First-principles data

formula & space group & system & observed & functional & remark & result \\
\hline
WNb$_3$O$_8$ & Pm$\bar{3}$m, No. 221 & +1.6% uniaxial strain along [111] & - & HSE06 hybrid DFT & - & softest optical mode frequency at q = 0 (negative if unstable) -463.9 cm^-1 \\
TiS2 & Cm & - & TiS2 (C6, P-3m1): optical gap = 0.7 eV (298 K, Ti1+xS2, x near 0) & DFT-LDA & - & calculated energy gap 0.0 eV \\
TlK$_2$CsCl$_4$ & P2/m, No. 10 & +2.4% biaxial strain in the (001) plane & - & DFT (PBEsol) & - & softest optical mode frequency at q = 0 (negative if unstable) 28.73 cm^-1; average electronic part of the relative permittivity 2.814; directionally averaged long-wavelength refractive index 1.677 \\
ZrHfLu$_2$N$_2$O$_4$ & C2, No. 5 & - & - & r2SCAN meta-GGA & without LO-TO splitting & highest optical phonon frequency at Γ 845 cm^-1 \\
Hg$_2$GeSiAs$_4$ & I$\bar{4}$, No. 82 & +2% uniaxial strain along [001] & - & PET-OMat-S (machine-learned potential) & without LO-TO splitting & highest optical phonon frequency at Γ 340 cm^-1 \\
Y$_4$SbP$_2$Se & P2/m, No. 10 & - & - & r2SCAN meta-GGA & - & softest optical mode frequency at q = 0 (negative if unstable) 93.35 cm^-1 \\
VAg$_3$S$_3$Se & R3m, No. 160 & - & - & MACE-MPA-0 (machine-learned potential) & - & mean atomic volume 29 Å^3/atom \\
AlInNb2O8 & P2 & - & - & SevenNet-l3i5+D3(BJ) (machine-learned potential) & - & formation energy per atom -2.5 eV/atom \\
Cs2MnCl4Br2 & I4/mmm & - & - & MN15-L & - & total magnetic moment per atom 0.3 μB per atom \\
MoW & P2$_1$/m, No. 11 & - & - & AM05 & - & formation energy per atom 0.0 eV/atom \\
GaLiCs$_2$Cl$_6$ & Fm$\bar{3}$m, No. 225 & at 1 GPa & - & DFT (PBEsol) & - & mean atomic volume 24 Å^3/atom \\
InLu$_2$ & P6$_3$/mmc, No. 194 & - & - & DFT (PBEsol) & - & formation energy per atom -0.4 eV/atom \\
CdCaCs$_2$Sb$_2$ & P$\bar{4}$m2, No. 115 & - & - & DFT (PBEsol) & - & mean atomic volume 38 Å^3/atom \\
CuK$_2$RbSe$_2$ & I4/mmm, No. 139 & - & - & DFT-LDA & doubtful: it includes the strain energy of another functional's geometry & formation energy per atom -0.8 eV/atom \\
ZnMgGeS$_4$ & I$\bar{4}$, No. 82 & +2.4% uniaxial strain along [110] & - & DFT (PBEsol) & - & softest optical mode frequency at q = 0 (negative if unstable) 101.4 cm^-1; average electronic part of the relative permittivity 5.785; directionally averaged long-wavelength refractive index 2.405 \\
AuRaTeF & P4/nmm, No. 129 & - & - & DFT (PBEsol) & - & mean atomic volume 25 Å^3/atom \\
SnIrScMg & F$\bar{4}$3m, No. 216 & - & - & TASK & - & average electron effective mass 1.66 m_0 \\
AuPtLaZn & R3m, No. 160 & - & - & PET-MAD-S 1.6 (machine-learned potential) & without LO-TO splitting & highest optical phonon frequency at Γ 180 cm^-1 \\
MoSi2-type AlAu2 & I4/mmm & - & - & r2SCAN meta-GGA & - & unit cell dimension a 3.344 Å; length of lattice vector c 8.792 Å; density ρ 14.22 g cm⁻³; mean NN distance 2.735 Å \\
1T-hafnium disulfide & - & at 8 GPa & - & DFT-LDA & - & softest optical mode frequency at q = 0 (negative if unstable) 177.9 cm^-1 \\
Ga$_3$MgCa & I$\bar{4}$m2, No. 119 & - & - & HSE12 & - & calculated energy gap 0.0 eV \\
ZnRh$_2$TiLa & I$\bar{4}$m2, No. 119 & - & - & HSE06 hybrid DFT & - & mean atomic volume 19 Å^3/atom \\
Ag$_2$B$_2$TeS$_2$Se & C2, No. 5 & +2.4% biaxial strain in the (001) plane & - & r2SCAN meta-GGA & - & ε$_s$ 11 \\
Ti$_2$HfHg$_3$N$_6$ & C2/m, No. 12 & - & - & WC & doubtful: it includes the strain energy of another functional's geometry & formation energy per atom -0.6 eV/atom \\
Ca$_5$B$_3$O$_9$F & Cm, No. 8 & -0.75% uniaxial strain along [010] & - & DD-r2SCANH & - & calculated minimum direct band gap 8.064 eV \\
LiScPb2O6 & R3 & - & - & BLYP & - & calculated energy gap 1.3 eV \\
C$_3$IN & P2$_1$/m, No. 11 & on the lattice of C3BrN & - & PET-OMAD-S+D3(BJ) (machine-learned potential) & without LO-TO splitting & highest optical phonon frequency at Γ 2278 cm^-1 \\
Cu$_6$Mg$_2$B & Fm$\bar{3}$m, No. 225 & - & - & DFT-LDA & - & formation energy per atom 0.0 eV/atom \\
TaNa$_2$CsS$_4$ & I$\bar{4}$2m, No. 121 & - & - & DFT (PBEsol) & - & calculated energy gap 2.5 eV \\
InKSe$_2$ & I$\bar{4}$m2, No. 119 & - & InKSe2 (C2/c): optical gap = 2.71 eV (at an unstated temperature, from a Tauc plot of absorption, on a film) & HSE06 hybrid DFT & - & calculated minimum direct band gap 2.038 eV \\
NbY$_6$O$_{12}$ & R$\bar{3}$, No. 148 & - & - & DFT (PBEsol) & - & density of electronic states g(E) within roughly 0.4 eV on either side of the Fermi level 0.554 states/eV per atom \\
Zn$_4$CdS$_2$Te$_3$ & Cm, No. 8 & - & - & SOGGA & - & directionally averaged hole effective mass (harmonic mean) 0.211 m_0 \\